Calculated properties

We ran r²SCAN+U on CsFeO2 (space group P213) and found that its formation enthalpy is -1.78 eV per atom.
When InC (space group Pcc2) is calculated with r²SCAN+rVV10, the formation enthalpy is 0.02 eV per atom.
When TlPr2MnTe5 (space group C2/m) is calculated with r²SCAN (remark: 4f moments left out), the max. atomic moment is 4.32 Bohr magnetons and the J_s is 0.00 T.
When Tc2ZnSi3 (space group C2) is calculated with HSE, the calculated band gap E_g is 1.19 eV.
We ran r²SCAN on a tetragonal Fe2B(112) slab and found that its E_surf is 2.63 J/m^2.
When CuCrS2 (space group R3m) is calculated with r²SCAN, the formation enthalpy is -0.77 eV per atom.
When FeRu (space group P-6m2) is calculated with r²SCAN, the bulk elastic modulus is 217 GPa.
When a Li2SiF6(10-12) slab (space group P321) is calculated with r²SCAN, the E_surf is 0.43 J/m^2.
When Mn5Al2Si3 (space group Cmmm) is calculated with r²SCAN, the formation enthalpy is -0.29 eV per atom.
We ran r²SCAN on Sr2Be3Sc2SiO10 (space group R3m) and found that its calculated band gap E_g is 4.36 eV.
Experiment gives Al2SiO5 (Pnnm) a formation enthalpy of -2592 kJ/mol, or -3.358 eV/atom (298 K, NIST-JANAF thermochemical tables). When Al2SiO5 (space group Pnnm) is calculated with r²SCAN, the formation enthalpy is -3.21 eV per atom.
We ran r²SCAN+U on MnScAlO4 (space group R3m) and found that its atomic volume is 11.2 Å³ per atom.
We ran r²SCAN on a FeCoP(21-31) slab (space group P-62m) and found that its E_surf is 1.85 J/m^2.
We ran r²SCAN on Sc3InN4 (space group Pm-3m) and found that its magnetic moment is 0.00 μB/atom.
When Sr8Ti5Re3O24 (space group Pm-3m) is calculated with r²SCAN+U, the elastic shear modulus is 109 GPa and the Young's modulus is 276 GPa.
When AgV2O5 (space group Pmmn) is calculated with r²SCAN+U, the atomic volume is 12.4 Å³ per atom.
We ran r²SCAN+U on Ni2Al2O5 (space group C2/m) (remark: the magnetic order is undecided) and found that its max. atomic moment is 1.72 Bohr magnetons, its J_s is 0.14 T and its FM stabilisation energy against the most favourable competing order is -63 meV per magnetic atom.
We ran r²SCAN on Be2GeON2 (space group C2) and found that its formation enthalpy is -1.45 eV per atom.
When Sc4C3 (space group I-43d) is calculated with LAK, the magnetic moment is 0.00 μB/atom.
We ran HSE on VSi19CN29H10 (space group P1) and found that its calculated band gap E_g is 1.73 eV.
We ran HSE on CuMg4V2O10 (space group P1) and found that its max. atomic moment is 0.72 Bohr magnetons and its J_s is 0.06 T.
We ran r²SCAN on a Fe2CoNi(211) slab (space group Fm-3m) and found that its E_surf is 2.41 J/m^2.
We ran r²SCAN on MgNH (space group P4/nmm) (no spin) and found that its formation enthalpy is -0.71 eV per atom.
When AgFeF5 (space group C2/c) is calculated with r²SCAN+U, the bulk elastic modulus is 30 GPa.